Calculations on ZnSb4Te7 [P-3m1, trigonal] with r2SCAN+rVV10 yield a volume of 31 Å^3/atom. Calculations on ZnMg7O8 [R-3m, rhombohedral] with DFT (PBEsol) yield a volume of 9 Å^3/atom. With DFT (PBEsol), we obtain for Cu7LaO12 [Im-3, cubic] a volume of 10 Å^3/atom. Calculations on AuIr3Y4 [P4/mmm, tetragonal] (at 6 GPa) with DFT (PBEsol) yield a volume of 19 Å^3/atom. Calculations on TiAg [R-3m] with EAM (force field) yield a volume of 18 Å^3/atom. Experimentally, TiAg (P4/mmm) has a volume of 17.17 Å³/atom (diffraction). With DFT (PBEsol), we obtain for ZnO [Pm-3m, cubic] a volume of 9 Å^3/atom. In experiments on ZnO (P63mc), the volume is 11.80 Å³/atom (diffraction). Calculations on Ag3AuCd2Ge2S4Se4 [C2] with DFT (r2SCAN) yield a volume of 25 Å^3/atom. Calculations on CuCo2VZr2 [C2/m, monoclinic] with DFT (PBEsol) yield a volume of 14 Å^3/atom. Calculations on Sr3C [Cmme, orthorhombic] with N12 yield a volume of 36 Å^3/atom. With DFT (PBEsol), we obtain for Sr3Au2Sn3Pb [P1] (Cm order with 67% unlike pairs) a volume of 28 Å^3/atom. With SCAN, we obtain for TiFe2Si [Fm-3m] a volume of 11 Å^3/atom. With DFT (r2SCAN), we obtain for CdAg2SiS3Te [Cm, monoclinic] (+2.4% biaxial strain in the (001) plane) a volume of 25 Å^3/atom. With SevenNet-0+D3(BJ) (machine-learned potential), we obtain for AgCdCO3H [P-6m2] a volume of 13 Å^3/atom. Calculations on chalcopyrite GaAgTe2 with DFT (PBEsol) yield a volume of 30 Å^3/atom. Experimentally, it has a volume of 29.51 Å³/atom (diffraction). Calculations on tau-MnAl [P4/mmm] with r2SCAN-L yield a volume of 13 Å^3/atom. Calculations on MoV2Ge [Ama2, orthorhombic] with SevenNet-0 (machine-learned potential) yield a volume of 14 Å^3/atom. Calculations on Au4PdY [F-43m, cubic] with DFT (PBEsol) yield a volume of 19 Å^3/atom. With SOGGA, we obtain for Ag3CuTi4Zr4 [I4mm, tetragonal] a volume of 18 Å^3/atom. With PET-OMAD-S (machine-learned potential), we obtain for IrYGe2 [Cmcm, orthorhombic] a volume of 19 Å^3/atom. With DFT (PBEsol), we obtain for YLaNa2Se4 [P2/m, monoclinic] a volume of 26 Å^3/atom. Calculations on ZrSn2S3Te3 [P3m1, trigonal] with rev-vdW-DF2 yield a volume of 27 Å^3/atom. With DFT (PBEsol), we obtain for Cu8Ge [I4/mmm, tetragonal] (at 5 GPa) a volume of 11 Å^3/atom. Calculations on BeCa3N2O [P4/mmm, tetragonal] with DFT (r2SCAN) yield a volume of 14 Å^3/atom. Calculations on rhombohedral BiBa2SbO6 (-1% biaxial strain in the (0001) plane) with hybrid DFT (HSE06) yield a volume of 15 Å^3/atom. Measurements on unstrained BiBa2SbO6 (R-3) find a volume of 15.66 Å³/atom (diffraction).